Calculated properties

1. CaAg3Ga2 in P6/mmm, neutral N at an interstitial site, 36-atom host supercell, chemical potentials taken from the elemental phases: PET-MAD-S 1.6 (machine-learned potential) defect formation enthalpy ΔH_f 0.48 eV
2. TaWReS6 in Cm, two-dimensional structure, 2L: SevenNet-0+D3(BJ) (machine-learned potential) cleaving energy 0.58 J/m2
3. Ti4CO in I41md, (110) surface, 7.4 Å film: r2SCAN+D3(BJ) DOS within ~0.2 eV of E_F 1.116 states/eV per atom
4. Rb2CdF2Cl2 in I4/mmm, (100) surface, t_film = 4.6 Å: DFT-HSE06 calculated smallest valence-to-conduction band gap at the same k-point 5.557 eV
5. Rh2Ir5Pt in C222: DFT-r2SCAN K_0 342 GPa
6. In3GaPAs3 in P1, Sb substitutional on As (next to 4 In), 1-in-12 replacement: WC (remark: doubtful: it includes the strain energy of another functional's geometry) substitution energy 0.53 eV
7. SnGe11 in Pm, neutral vacant Ge site (site 2 of 11), supercell size: 24 atoms: DFT-HSE06 (remark: doubtful: a label or description may not fit the structure that was computed) DOS within ~0.4 eV of E_F 0.127 states/eV per atom
8. BaAuIn3 in I4mm, (100) surface, t_film = 7.1 Å: r2SCAN+D3(BJ) work function Φ 3.60 eV
9. Ag3Te in P63/mmc, (10-11) surface, t_film = 10.6 Å: OFR2 DOS within ~0.2 eV of E_F 0.178 states/eV per atom
10. Cd2HgSSe2 in Cmc21, (110) surface, t_film = 12.8 Å: rev-vdW-DF2 electron affinity (EA) 4.88 eV
11. Co2Zn2SnSi in Amm2: vdW-DF-cx DOS within ~0.4 eV of E_F 0.602 states/eV per atom
12. ScAl3C3 in P63/mmc, Hf substitutional on Sc, 1-in-6 replacement: DFT-HSE06 calculated largest eigenvalue gap in the neighborhood of the Fermi level 0.574 eV, calculated gap between the highest occupied and lowest unoccupied levels 0.000 eV
13. Au5Ag6Ga, (001) film, about 12 Å thick ({110} on the underlying tetragonal axes), with In for the outermost Ag: HSEsol (remark: doubtful) DOS within ~0.2 eV of E_F 0.312 states/eV per atom
14. PdAg5 in Cmmm, (100) surface, t_film = 8.1 Å: DFT-PBEsol work function Φ 4.57 eV
15. PtSnV2Se8 in C2/m: r2SCAN+D3(BJ) DOS within ~0.4 eV of E_F 0.527 states/eV per atom, spin polarization around the Fermi energy 56.64 %, largest on-site spin moment 1.502 Bohr magnetons
16. RuPdGa2 in P4/mmm: DFT (LDA) DOS within ~0.2 eV of E_F 0.262 states/eV per atom, Fermi-surface average of v_F 7.189 10⁵ m/s
17. HfTaNiSi2 in C2/m, (010) surface, 3.8 Å film: DFT (LDA) (remark: doubtful: it includes the strain energy of another functional's geometry) surface energy per unit area 2.80 J/m2
18. K4InGa3S8 in P1: WC (remark: doubtful: it includes the strain energy of another functional's geometry) alloy formation enthalpy from the Pna21 parent compounds KInS2 and KGaS2 2.745 meV/atom
19. SnSi6 in C2/m, neutral H at an interstitial site, Si-rich limit, 42-atom supercell: DFT-r2SCAN defect formation enthalpy ΔH_f 1.58 eV
20. Al4Ga2AsP5 in P1: WC atomic volume 20.9 Å3/atom
21. MgCdZn2Te4 in P3m1, (11-20) surface, t_film = 8.8 Å: HISS calculated smallest valence-to-conduction band gap at the same k-point 3.195 eV
22. HMgOF in Pmn21: DFT (LDA) atomic volume 8.4 Å3/atom [experiment: HMgOF (Pnma): volume 9.10 Å³/atom (diffraction)]
23. HfV2MoO10 in Pmn21, Ga substitutional on Hf, 1-in-4 replacement: DFT-PBEsol M_tot per cell 0.998 Bohr magnetons, largest on-site spin moment 0.168 Bohr magnetons
24. Pt2NiCu9 in P-3m1, (0001) surface, 12.5 Å film: DFT (LDA) (remark: doubtful: the k-mesh, or the interpolation on it, may be too coarse) work function Φ 5.29 eV
25. W2TiSi2C5 in P3m1, neutral vacant W site (site 1 of 2), 40-atom host supercell, chemical potentials taken from the elemental phases: DFT-r2SCAN defect formation enthalpy ΔH_f 2.06 eV
26. ordered InAs0.5Sb0.5 in P4/nmm: DFT-r2SCAN atomic volume 26.9 Å3/atom
27. majindeite (Mg2Mo3O8): TASK (remark: doubtful: a label or description may not fit the structure that was computed) calculated largest eigenvalue gap in the neighborhood of the Fermi level 1.216 eV, calculated gap between the highest occupied and lowest unoccupied levels 1.216 eV
28. LaRh2Si2N in I4/mmm, (100) surface, t_film = 4.0 Å: r2SCAN+SOC (remark: doubtful: it includes the strain energy of another functional's geometry) surface energy per unit area 1.71 J/m2
29. Al2Te3 in Cc, (010) surface, t_film = 6.3 Å: sX-LDA calculated band gap 1.40 eV [experiment: bulk Al2Te3 (hexagonal, P63mc): band gap 2.3 eV]
30. Ta2PdSe6 in C2/m: r2SCAN+D3(BJ) DOS within ~0.4 eV of E_F 0.151 states/eV per atom
31. Hf3GaN2 in P63/mmc, Si substitutional on Ga, with 12.5% silicon: DFT-r2SCAN a-axis length 3.178 angstrom, lattice parameter c 19.24 angstrom, average distance from the dopant site to its 12 nearest neighbors 2.997 angstrom, lattice volume change on a per-atom basis -0.428 %
32. BaPb2SrO4 in Cmmm: DFT-PBEsol θ_D^el 295.0 K